First-principles data

formula & symmetry & system & method & remark & theoretical energy gap [eV] & expt. \\
\hline
Mg$_5$Rh$_4$Pt & P4/mmm, #123 & (110) face, 8.7 Å thick layer & r2SCAN+SOC & - & 0.00 & - \\
Y8Al & I4/mmm & (110) surface, 7.4 Å film & rMS-RPBEl & - & 0.00 & - \\
YPd$_2$Si$_2$ & I4/mmm, #139 & (100) face, 10.2 Å thick layer & HSE06 & - & 0.00 & bulk YPd2Si2 (I4/mmm): band gap 0 eV (a metal, no gap) \\
Zr2W2C3 & R-3m & (11-20) surface, 6.3 Å film & HSE12s & - & 0.00 & - \\
SrRh2Ga2 & P4/nmm & - & optB88-vdW & - & 0.00 & - \\
TiPd2 & I4/mmm & (001) surface, 17.2 Å film & HISS & - & 0.00 & - \\
TaRh & P4/mmm & (101) surface, 13.7 Å film & HISS+SOC & - & 0.00 & bulk TaRh (phase not stated): band gap 0 eV (a metal, no gap) \\
LaAgSeSO$_8$ & P3m1, #156 & - & ωB97X & - & 9.62 & - \\
BaSr$_2$RuO$_5$ & Imm2, #44 & - & HSE06 & - & 0.00 & - \\
Ti$_5$Te & Cmmm, #65 & (100) face, 4.0 Å thick layer & PBEsol & - & 0.00 & - \\
CoNiTe$_4$ & C2/m, #12 & (010) face, 3.8 Å thick layer & PBEsol+DMFT & - & 0.00 & - \\
ZrS$_2$ & Cmc2$_1$, #36 & - & HSE06+D3(BJ) & - & 1.77 & ZrS2 (P-3m1): band gap 1.82 eV \\
Fe$_4$Pt$_5$ & I4/mmm, #139 & (110) face, 22.7 Å thick layer & r²SCAN & - & 0.00 & - \\
LiO3 & Imm2 & (010) surface, 7.5 Å film & HISS & - & 0.00 & - \\
Ta2W & - & (110) film, about 9 Å thick ({611} on the underlying cubic axes), with Nb for the outermost W & HSE06 & - & 0.00 & - \\
Co3Ga4 & R-3m & (0001) surface, 6.4 Å film & v2-sregTM & - & 0.00 & - \\
Pd$_2$In$_3$ & P4/mbm, #127 & - & HSE06 & - & 0.00 & - \\
SnGe4Si & I-4m2 & (100) surface, 8.2 Å film, hydrogen-capped & HSE06 & - & 1.51 & - \\
BaLaAu4 & I-4m2 & (100) surface, 8.4 Å film & HISS & - & 0.00 & - \\
Zr$_2$Pt$_2$Ga & C2/c, #15 & - & HSE12 & - & 0.00 & - \\
TlPtAsO6 & P312 & (11-20) surface, 10.2 Å film & HSE06 & - & 1.58 & - \\
Co$_3$Ni$_2$Si$_5$ & P4/mmm, #123 & (110) face, 5.9 Å thick layer & HSE06 & - & 0.00 & - \\
Mg6Ir2Rh & - & (0001) film, about 8 Å thick (on the ordered crystal's own axes), with In for the outermost Mg & PBEsol+DMFT & - & 0.00 & - \\
Mg$_3$Y$_3$IrPt$_2$ & P-62m, #189 & (10-10) face, 6.3 Å thick layer & SG4 & - & 0.00 & - \\
La$_2$YScO$_6$ & P2$_1$/c, #14 & - & HSE06 & - & 6.15 & - \\
Sb & Imma & - & N12-SX & - & 0.00 & Sb (amorphous): band gap 0.1 eV \\
NbWSe$_4$ & Pmma, #51 & - & r2SCAN+D3(BJ) & - & 0.00 & - \\
MgZn$_3$Se$_2$S$_2$ & Cmm2, #35 & - & B1WC & - & 2.85 & - \\
NiV2Se6 & C2/m & - & HSE06+D3(BJ) & - & 0.00 & - \\
ordered Sb2S0.5Se0.5Te2 & Cm, monoclinic & nanosheet, 2 layers & rev-vdW-DF2 & - & 0.33 & - \\
ScFe$_6$Ge$_6$ & P6/mmm, #191 & - & LDA+SOC & not the ground state & 0.00 & - \\
Mg$_2$Nb$_2$O$_7$ & C2/m, #12 & (110) face, 15.5 Å thick layer & HSEsol & - & 4.62 & - \\